Simulation summary

We ran r²SCAN on Tc₂Ni₂O₇ (I4₁/amd) and found that its net magnetization is 0.0 μ_B/atom.

We ran SevenNet-0 (machine-learned potential) on Pb2AlTaO6 (P4/mmm) (remark: doubtful: it includes the strain energy of another functional's geometry) and found that its formation energy from the elements is -2.2 eV atom⁻¹.

We ran PBE on ordered Ti₀.₅Hf₀.₅CoSi (P2₁/m) (in the TiVCo₂Si₂ lattice) and found that its calculated bandgap energy is 0.0 eV.

When a 2D slab of Sb₂SeTe₂ (biaxial in-plane strain ε = +3%) is calculated with PBE, the lowest optical phonon frequency at Γ (imaginary shown as negative) is 39.76 cm^-1.

We ran PBE on AlGa₅As₆ (Cm) and found that its V/N is 24 Å³ per atom.

When ordered Mg₀.₅Zn₀.₅S₀.₅Se₀.₅ (P3m1) (biaxially strained by -1% in the (0001) plane) is calculated with MACE-MPA-0 (machine-learned potential), the strain-induced change in total energy is 1.548 meV/atom and the average in-plane stress (σxx + σyy)/2 (tensile > 0) is -1.065 GPa.

When MnMoN (I4̄m2) is calculated with MACE-MPA-0 (machine-learned potential), the V/N is 11 Å³ per atom.

We ran PBEsol on InTaS₂ (P6₃/mmc) and found that its mean density of states in a window of roughly ±0.2 eV centred on EF is 0.361 states/eV per atom.

We ran HSE06 on Pb₂SnS₃ (Immm) (remark: doubtful: the step to a band edge, which was taken from another method's bands, may not hold here) and found that its calculated bandgap energy is 0.0 eV.

We ran PBE on elpasolite AlLiNa₂H₆ (+1% axial strain in the [110] direction) (remark: doubtful) and found that its directionally averaged hole effective mass (harmonic mean) is 0.636 m0.

We ran HSE06@PBE on ordered MgSi₀.₅Ge₀.₅O₃ (Cm) and found that its calculated lowest direct band-gap energy E_dir is 4.964 eV.

We ran PBE on YCoGa5 (P4/mmm) (at 1.5 GPa) and found that its V/N is 17 Å³ per atom.

When InGaN2 (P-4m2) (+4.5% uniaxial strain along [001], other dimensions held) is calculated with SevenNet-l3i5 (machine-learned potential) (remark: without LO-TO splitting), the highest-frequency Γ mode without LO–TO splitting is 567 cm^-1.

We ran revPBE+D3(BJ) on Si₄GeCSn₂ (Cm) (biaxially strained by -0.75% in the (001) plane) and found that its mean density of states in a window of roughly ±0.2 eV centred on EF is 0.104 states/eV per atom.

When HgNiAsBr (P3m1) is calculated with SevenNet-l3i5 (machine-learned potential) (remark: doubtful: it relaxed to a cell whose proportions differ from the given one's by over 8%), the formation energy from the elements is -0.2 eV atom⁻¹.

We ran r²SCAN on 4H-Ge (remark: without LO-TO splitting) and found that its highest-frequency Γ mode without LO–TO splitting is 300 cm^-1. Measurements on Ge (diamond, Fd-3m) find a highest zone-centre phonon of 300.7 cm⁻¹ (single crystal, 298 K, Raman scattering).

When Ni₂PdRu₂Si₁₀ (R3m) is calculated with PET-OMat-S (machine-learned potential), the formation energy from the elements is -0.3 eV atom⁻¹.

When ordered Mg₁.₅Cd₀.₅Sn₀.₅Si₀.₅O₄ (R3m) is calculated with vdW-DF2, the V/N is 12 Å³ per atom.

We ran LDA on a sheet of HfSeTe and found that its work function Φ is 5.0 eV.

We ran PBEsol on SnCdTe2 (P4/mmm) (remark: without LO-TO splitting) and found that its highest-frequency Γ mode without LO–TO splitting is 106 cm^-1.

We ran r²SCAN on TaLaP₂F₂ (R3̄m) (remark: doubtful) and found that its mean density of states in a window of roughly ±0.2 eV centred on EF is 0.033 states/eV per atom.

We ran HSE06@PBE on a sheet of GeSe and found that its calculated lowest direct band-gap energy E_dir is 1.525 eV.

When SnMoO₄ (Cmmm) ([010]–[100] shear strain: +1.2%) is calculated with PBEsol, the calculated bandgap energy is 0.0 eV.

When SnPbS₂ (Pmc2₁) is calculated with rev-vdW-DF2, the V/N is 25 Å³ per atom.

When Ti₅ZrN₆ (C2/m) (+2.4% axial strain in the [100] direction) is calculated with GFN1-xTB (tight binding), the V/N is 9 Å³ per atom.

We ran PBE on GaAl₂La₃O₉ (P3̄m1) and found that its V/N is 11 Å³ per atom.

We ran PET-OMat-S (machine-learned potential) on Ta3Nb5N8 (P3m1) and found that its elastic stiffness coefficient c44 is 194.2 GPa, its Poisson's ratio from the Hill-averaged bulk and shear moduli is 0.230, its polycrystalline longitudinal elastic wave velocity vl is 7.643 km s⁻¹, its shear sound speed (polycrystalline) is 4.525 km s⁻¹ and its elastic Debye temperature θD is 670.0 K.

When wurtzite CdTe (P63mc) is calculated with r2SCAN+D3(BJ), the V/N is 35 Å³ per atom. In experiments on CdTe (F-43m), the volume is 34.01 Å³/atom (diffraction).

We ran PBEsol on Fe3Co3Si2 (R3m) (-1.5% biaxial strain in the (0001) plane) and found that its V/N is 11 Å³ per atom.

We ran MACE-MPA-0 (machine-learned potential) on GeTi₂O₆ (C222) and found that its lowest optical phonon frequency at Γ (imaginary shown as negative) is -50.59 cm^-1.

We ran PBE on B2 TiRu (Pm-3m) and found that its mean density of states in a window of roughly ±0.2 eV centred on EF is 0.257 states/eV per atom and its mean Fermi velocity ⟨vF⟩ is 7.303 10⁵ m/s.

We ran rSCAN on ordered Mo₀.₅W₀.₅Te₂ (P6̄m2) and found that its calculated bandgap energy is 0.8 eV.